Simulation summary

r²SCANh run on β-AlGaO3 finished: calculated VBM–CBM gap = 5.01 eV [experiment: AlGaO3 (alloy, R-3c): band gap = 6.45 eV (film, XPS energy-loss onset)]
r2SCAN run on GaCu4Ca (space group P-6m2) finished: calculated VBM–CBM gap = 0.00 eV
HSEsol run on Cs2Te2 (space group Pbam) finished: calculated VBM–CBM gap = 1.79 eV
HSE06 run on Mn2Ba2P2O (space group P63/mmc) finished: calculated VBM–CBM gap = 1.69 eV
GW (G0W0 from r²SCAN) run on rhombohedral aluminum carbide finished: calculated VBM–CBM gap = 2.41 eV [experiment: band gap = 2.3 eV (single crystal, optical absorption)]
r2SCAN run on beryllium aluminate (BeAl2O4) (space group Pnma) finished: calculated VBM–CBM gap = 7.38 eV [experiment: band gap = 9.0 eV (chrysoberyl, single crystal)]
r²SCAN+rVV10 run on Ag2CdGeTe3Se (space group Cm) finished: calculated VBM–CBM gap = 0.24 eV
r2SCAN run on Zr5Zn4 (space group I4/mmm) finished: calculated VBM–CBM gap = 0.00 eV
r2SCAN run on PdKP (space group P21/c) finished: calculated VBM–CBM gap = 0.00 eV
r²SCAN+rVV10 run on ilmenite-type magnesium titanate finished: calculated VBM–CBM gap = 4.06 eV [experiment: band gap = 3.7 eV (298 K)]
HSE06 run on Ga3In2As3S3 (space group P31m) finished: calculated VBM–CBM gap = 1.63 eV
an optimally tuned hybrid with spin-orbit coupling run on Zn5Se4S (space group I-4) finished: calculated VBM–CBM gap = 3.11 eV [experiment: ZnS0.2Se0.8 (P63mc): band gap = 2.84 eV (nanostructure, UV-vis absorption edge)]
HSE06 run on Mg2HgTe3 (space group Cc) finished: calculated VBM–CBM gap = 2.01 eV
HSE06 run on ErNa3I6 (space group C2) (remark: 4f levels left out) finished: calculated VBM–CBM gap = 4.39 eV
HSE06 run on BiLaO3 (space group R3c) finished: calculated VBM–CBM gap = 4.48 eV
HSE06 run on MgCa3Se4 (space group P4/mmm) finished: calculated VBM–CBM gap = 2.98 eV
HSE06 run on cristobalite-type BPO4 (space group I-4) finished: calculated VBM–CBM gap = 9.38 eV
r2SCAN run on Pt5Cr3 (space group Cmmm) finished: calculated VBM–CBM gap = 0.00 eV
r2SCAN run on Ga3Fe5Ge2 (space group C2/m) finished: calculated VBM–CBM gap = 0.00 eV
HSE06 run on Al2SeS2 (space group I41md) finished: calculated VBM–CBM gap = 3.85 eV
r2SCAN run on LaAu3Si2 (space group C2/m) finished: calculated VBM–CBM gap = 0.00 eV
r2SCAN run on D023 hafnium trialuminide finished: calculated VBM–CBM gap = 0.00 eV [experiment: band gap = 0 eV (metallic, no gap)]
PBE0 run on SrHfB2O6 (space group R-3) finished: calculated VBM–CBM gap = 7.79 eV
HSE06+D3 run on Bi3TeSe2 (space group P-3m1) finished: calculated VBM–CBM gap = 0.00 eV
HSE06 run on Tl5SbO5 (space group Cmc21) finished: calculated VBM–CBM gap = 2.06 eV
HSE06 run on GeSi7 (space group P-43m) finished: calculated VBM–CBM gap = 0.96 eV
HSE06+D3 run on SnHfO4 (space group Cmmm) finished: calculated VBM–CBM gap = 4.28 eV
HSE06 run on europium thioaluminate (EuAl2S4) (space group Cccm) finished: calculated VBM–CBM gap = 3.21 eV
r2SCAN run on Sc2Cu2P3 (space group C2/m) finished: calculated VBM–CBM gap = 0.00 eV
HSE06 run on AlGa3N4 (space group Cm) finished: calculated VBM–CBM gap = 3.73 eV [experiment: AlGa3N4 (alloy, P63mc): band gap = 3.95 eV (film, 106 nm, 300 K, spectroscopic ellipsometry)]
r2SCAN run on TiCrC2 (space group P63/mmc) finished: calculated VBM–CBM gap = 0.00 eV
HSE06 run on sodium orthosilicate (Na4SiO4) (space group P-1) finished: calculated VBM–CBM gap = 4.98 eV